Task: estimate the PBE+U result for Fe6 K1 Lu1 O8 (R-3).
Answer: largest local spin magnetic moment μ_spin 3.740 μ_B

Q: What does PBE+U give for Gd2 Mn3 S12 Sb4 (Cm)?
A: The largest local spin magnetic moment μ_spin is 6.870 μ_B.

Task: estimate the vdW-DF-cx result for Li1 Nb1 Se3 (R-3c) (pressure: 4 GPa).
Answer: density of states within about 0.2 eV of the Fermi energy 0.151 states/eV per atom

Q: What does RPBE give for alpha-zirconium (P6_3/mmc)?
A: The V/N is 24.0 Å3/atom.
Measurements on it find a volume of 23.28 Å³/atom (diffraction).